{"compound": "N", "space_group": "P63/mmc", "system": "+1.5% uniaxial strain along [11-20]", "method": "DD-PBE0", "computed band gap [eV]": 14.46, "lab value": "N2 (Pa-3): optical gap 8.5 eV (film, 6 K, VUV absorption)"}
{"compound": "W₂O₂I₅Br₃", "space_group": "P1, no. 1", "method": "DFT-LDA", "remark": "doubtful: it includes the strain energy of another functional's geometry", "formation energy [eV/atom]": -1.12}
{"compound": "HfTiMoCu", "space_group": "P4mm", "method": "HSE06 hybrid DFT", "remark": "without LO-TO splitting", "highest zone-center phonon [cm-1]": 279}
{"compound": "Zn₄STe₃", "space_group": "Cm, no. 8", "method": "r2SCAN+SOC", "formation energy [eV/atom]": -0.62}
{"compound": "CaCu₂Sn₂", "space_group": "C2/m, no. 12", "method": "PET-MAD-S 1.6 (machine-learned potential)", "remark": "without LO-TO splitting", "highest zone-center phonon [cm-1]": 218}
{"compound": "LaRh2B2O", "space_group": "I4/mmm", "system": "+3% shear strain between [110] and [001]", "method": "r2SCAN meta-GGA", "mean distance to the nearest neighbour [Å]": 1.948, "shortest distance from O to its first shell of neighbours [Å]": 1.538, "longest distance from O to its first shell of neighbours [Å]": 1.538}
{"compound": "BaHfAs2", "space_group": "R-3m", "method": "DFT-LDA", "density of states within about 0.2 eV of the Fermi level [states/eV per atom]": 0.191, "mean Fermi velocity [10⁵ m/s]": 6.080}
{"compound": "MnGaSn", "space_group": "I4mm, no. 107", "method": "r2SCAN meta-GGA", "lattice constant a [Å]": 3.519, "lattice constant c [Å]": 8.941, "density [g/cm³]": 7.301, "mean distance to the nearest neighbour [Å]": 2.826, "shortest distance from Ga to its first shell of neighbours [Å]": 2.811, "longest distance from Ga to its first shell of neighbours [Å]": 2.967}
{"compound": "TiNb₃", "space_group": "Fm3̄m, no. 225", "method": "OFR2", "volume [Å³/atom]": 17.4}
{"compound": "V2GaC", "space_group": "P63/mmc", "system": "+2.4% uniaxial strain along [11-20]", "method": "DFT (PBEsol)", "volume [Å³/atom]": 11.7}
{"compound": "Ti6GaO", "space_group": "R-3", "method": "MACE-MPA-0 (machine-learned potential)", "remark": "without LO-TO splitting", "highest zone-center phonon [cm-1]": 469}
{"compound": "BeMg₄Se₃Te₂", "space_group": "Imm2, no. 44", "method": "DD-r2SCANH", "computed smallest direct gap [eV]": 3.579}
{"compound": "Zr3SSe5", "space_group": "P3m1", "method": "GFN1-xTB (tight binding)", "remark": "doubtful: it relaxed to a cell whose proportions differ from the given one's by over 8%; without LO-TO splitting", "highest zone-center phonon [cm-1]": 254}
{"compound": "GeCu₂O₄", "space_group": "C2/c, no. 15", "method": "r2SCAN+D3(BJ)", "magnetic moment [μB/atom]": 0.00}
{"compound": "K₄Pd₂S₅O", "space_group": "Cm, no. 8", "method": "HSE06 hybrid DFT", "computed band gap [eV]": 1.35}
{"compound": "CdPtIn", "space_group": "F-43m", "method": "HSE06 hybrid DFT", "density of states within about 0.4 eV of the Fermi level [states/eV per atom]": 0.367, "highest zone-centre vibration of the computed cell [cm⁻¹]": 155.6}